Calculated properties

Compound  Symmetry  Case  Theory  Remark  Result  measured
La4NiPdN4  Cmmm  -  DFT-r2SCAN  -  distance from Pd to its farthest first-shell neighbor 2.084 angstrom  -
AuGe4  P3_121, trigonal  -  DFT-PBEsol  -  computed electronic band gap 0.00 eV  -
La2Sn2O7  Fd-3m  +3% uniaxial strain along [110]  DFT-r2SCAN  -  energy difference ΔE with respect to the unstrained lattice 8.157 meV per atom; uniaxial stress σ (positive in tension) 6.299 GPa  -
Cr2CuS4  Fd-3m, cubic  initial structure: Fd-3m  DFT-PBEsol  -  ΔEf -0.66 eV atom⁻¹  -
InTlNi4Hf4Sb2  I-4, tetragonal  -  PET-OMat-S+D3(BJ) (machine-learned potential)  -  Hill shear modulus 81.29 GPa; polycrystalline Young's modulus (Hill) 203.1 GPa; elastic stiffness coefficient c11 259.1 GPa; elastic stiffness coefficient c12 72.92 GPa; elastic stiffness coefficient c13 73.23 GPa; elastic stiffness coefficient c33 258.8 GPa  -
Ag3V  I4/mmm, tetragonal  -  DFT-r2SCAN  not the ground state  net magnetic moment μ 0.82 μ_B/atom  -
AlIn6As6P  R3m, rhombohedral  -  DFT-HSE06  -  computed Eg (direct) 0.681 eV  -
Al2RuTi  F-43m, cubic  -  PBEsol+DMFT  -  max. long-lived d moment (PM state) 0.038 μB; maximum equal-time d-shell moment 1.615 μB  -
AlBi2S4I  C2/m, monoclinic  (001)-plane biaxial strain: -1%  LDA (VWN)  -  computed electronic band gap 1.20 eV  -
InScS2  R3m, rhombohedral  under 1 GPa  DFT-HSE06  -  relative volume variation -1.912 %  -
Al2Se3  Pna2_1, orthorhombic  -1.6% [100] uniaxial strain  GW (G0W0@r2SCAN)  -  computed electronic band gap 2.10 eV  unstrained Al2Se3 (wurtzite, P63mc): band gap 3.1 eV (298 K)
SnNi2Ba2  C2/c, monoclinic  -  DFT-PBEsol  -  softest optical mode frequency at q = 0 (negative if unstable) 59.82 cm^-1  -
C10H2F4O2Se  P-1, triclinic  -  r2SCANh  -  computed Eg (direct) 3.968 eV  -
Al7P4Sb3  R3  -2% biaxial strain in the (11-20) plane  TPSSh  -  computed Eg (direct) 1.991 eV  -
Sn2CoFeLa6  I4mm, tetragonal  -  optB88-vdW  -  mean density of states in a window of roughly ±0.2 eV centred on EF 0.685 states/eV per atom  -
Pd3Ir  Pm-3m, cubic  same cell size and shape as IrRh3  DFT-PBEsol  doubtful  mean density of states in a window of roughly ±0.2 eV centred on EF 1.271 states/eV per atom; average Fermi velocity 3.435 10⁵ m/s  -
NbTi4N4  I4/m, tetragonal  -  DFT-r2SCAN  -  elastic stiffness coefficient c33 461.1 GPa; elastic stiffness coefficient c44 136.9 GPa; Hill-averaged Poisson ratio 0.254; polycrystalline P-wave velocity 8.929 km s⁻¹; transverse sound velocity vt of the polycrystalline aggregate 5.128 km s⁻¹; elastic Debye temperature θD 770.6 K  -
face-centered cubic Rh  -  -  DFT-r2SCAN  -  volume per atom 13.8 Å³/atom  volume 13.75 Å³/atom (diffraction)
CSe2  P4_2/mnm, tetragonal  -  DD-RSH-CAM  -  computed Eg (direct) 4.140 eV  -
Al5NiCuCo2Ru  Amm2, orthorhombic  -  DFT-r2SCAN  -  ΔEf -0.55 eV atom⁻¹  -
Ni4Au3  C2/m, monoclinic  ferromagnetic configuration  LDA (VWN)  -  mean density of states in a window of roughly ±0.4 eV centred on EF 1.558 states/eV per atom; spin polarization near the Fermi level -40.83 %; highest spin moment of any atom 0.453 μB  -
ScCaRaPO6  F-43m, cubic  -  RS-DDH  -  computed Eg (direct) 5.772 eV  -
pyrochlore Pt2Lu2O7  -  (111)-plane biaxial strain: -3.6%, cell clamped out of plane  PET-OMAD-S (machine-learned potential)  -  energy difference ΔE with respect to the unstrained lattice 52.70 meV per atom; ⟨σ∥⟩ (tension positive) -20.30 GPa  -
C2H6Cl5TaTe  Cmc2_1, orthorhombic  under 3 GPa  rVV10  -  volume per atom 15.2 Å³/atom  C2H6Cl5TaTe (Cmc21) at ambient pressure: volume 17.25 Å³/atom (100 K, diffraction)